Computed values

rhombohedral Li2NbAsO6 [R3, #146], substitutional tungsten on the niobium site, on 1 of 4 sublattice sites | r2SCAN meta-GGA (remark: doubtful: it includes the strain energy of another functional's geometry) | substitution energy 2.18 eV
trigonal SnGeSi [P3m1, #156], neutral tin vacancy defect (next to 4 Ge), 24-atom supercell, elemental reference states | DFT-LDA | defect formation energy 2.44 eV
monoclinic HfTiGeSi3(1 0 0) slab [C2, #5], slab thickness = 4.3 Å | GGA-PBEsol | work function 4.16 eV
monoclinic Ni3In2Sb2 [Cm, #8] | MACE-MPA-0 (machine-learned potential) | energy of formation -0.19 eV/atom
trigonal GaVC2(11-20) slab [P3m1, #156], slab thickness = 5.1 Å | GGA-PBE | density of states within about 0.2 eV of the Fermi level 0.339 states/eV per atom
trigonal VNbN2(11-20) slab [P3m1, #156], slab thickness = 9.3 Å | GGA-PBE | work function 3.83 eV
LaRuSi3 [I4mm], (100) surface, 8.5 Å film | r2SCAN meta-GGA | work function 3.97 eV
AlBP2 [C2/m], (100) surface, 5.9 Å film | PET-OMAD-S (machine-learned potential) | surface energy 0.71 J/m2
tetragonal HfZr2TiO8 [I-4, #82] | r2SCAN meta-GGA (remark: doubtful: the cell and its end members may not have kept one structure) | energy of mixing from HfZr3O8 and HfTi3O8 in the I-42m structure -24.31 meV/atom
tetragonal molybdenum dioxide | GGA-PBEsol | largest spin moment on one atom 1.764 μB
rocksalt nickel(II) oxide | GGA-PBE (remark: not the ground state) | volume 9.3 Å³/atom; vs lab value: volume = 9.11 Å³/atom (diffraction)
monoclinic PtPdSe2S2(0 1 0) slab [P2_1/c, #14], slab thickness = 5.6 Å | GGA-PBE | ionization energy 5.12 eV
monoclinic Mg2CdZnO4 [Pm, #6] | GGA-PBE | lattice constant a 5.398 Å | lattice constant b 3.360 Å | lattice constant c 5.893 Å
tetragonal SnSi2Ge3(1 0 0) slab [I-4m2, #119], 8.1-Å-thick slab passivated with hydrogen | HSE06 hybrid DFT | ionization energy 4.77 eV
Si3H [P-3m1], sheet, 2 layers | WC | ionization energy 4.61 eV
galena (PbS) [Fm-3m], (110) surface, 4.2 Å film | GGA-PBE | ionization energy 4.64 eV; vs lab value: PbS (Fm-3m): ionisation energy = 5 eV (photoemission threshold)
orthorhombic Ag2PdO2(0 1 0) slab [Immm, #71], slab thickness = 4.6 Å | r2SCAN meta-GGA | mean distance to the nearest neighbour 2.144 Å | distance between the film's outermost nuclei 2.548 Å | shortest distance between two atoms 2.039 Å
antifluorite lithium selenide(1 1 1) slab, slab thickness = 10.3 Å | PBE0@PBE | ionization energy 5.59 eV
ilmenite nickel(II) titanate | r2SCAN meta-GGA (remark: not the ground state) | largest spin moment on one atom 1.611 μB; vs lab value: ordered moment = 2.25 μB (powder, for Ni, neutron diffraction)
monoclinic Ta2W2Ge3Si5 [Pm, #6], neutral germanium vacancy defect (next to 2 Ge, 3 Si, 2 Ta and 3 W), supercell size: 24 atoms | r2SCAN meta-GGA | density of states within about 0.4 eV of the Fermi level 0.358 states/eV per atom
trigonal Ga2Al4PAs5 [P3m1, #156], substitutional beryllium on the aluminum site (site 1 of 4), x_Be = 25% | HSE06 hybrid DFT (remark: doubtful) | calculated widest gap near the Fermi level 1.087 eV | net spin moment of the cell 0.375 μB | largest spin moment on one atom 0.075 μB
In2AlNSb2 [P3m1], neutral In vacancy (3-fold site), 24-atom cell | GGA-PBEsol | mean outward shift of the defect site's first shell of neighbours 0.377 Å | largest shift of a host atom 0.954 Å
body-centered cubic rubidium, substitutional barium dopant, on 1 of 32 sublattice sites | GGA-PBE | density of states within about 0.4 eV of the Fermi level 0.967 states/eV per atom
Zn5S3Se2 [R3m], (11-20) surface, 7.9 Å film | Stillinger-Weber (force field) | surface energy 1.07 J/m2
rhombohedral ordered In0.8Ga0.2Sb [R3m, #160] | MACE-MPA-0 (machine-learned potential) | shear modulus (Hill average) 18.22 GPa | Young's modulus (Hill average) 47.77 GPa | elastic constant C11 71.91 GPa | elastic constant C12 29.28 GPa | elastic constant C13 24.15 GPa | elastic constant C33 79.57 GPa
monoclinic ordered MnSi0.5Ge0.5(1 0 0) slab [P2_1, #4], slab thickness = 9.2 Å | DFT-LDA (remark: doubtful: it includes the strain energy of another functional's geometry) | surface energy 2.18 J/m2
hexagonal close-packed palladium(10-10) slab, slab thickness = 18.8 Å | GGA-PBEsol | surface energy 1.68 J/m2; vs lab value: Pd (fcc, Fm-3m): mean surface energy = 2.1 J/m²
trigonal TiW3Al2C2(11-20) slab [P3m1, #156], slab thickness = 7.5 Å | r2SCAN meta-GGA | surface energy 2.66 J/m2
orthorhombic ordered Ge0.5Si0.5O2(1 1 0) slab [C222_1, #20], slab thickness = 15.0 Å | PBE0@PBE | ionization energy 10.00 eV
orthorhombic tin monoxide [Pmn2_1, #31], 2D slab, 2L | PBE+D3(BJ) | cleavage energy 0.41 J/m2
tetragonal Mg5ZnO6 [P-4m2, #115] | GGA-PBE | volume 14.9 Å³/atom
orthorhombic TiTaSi2 [Immm, #71] | PET-MAD-S 1.6 (machine-learned potential) | shear modulus (Hill average) 73.33 GPa | Young's modulus (Hill average) 189.1 GPa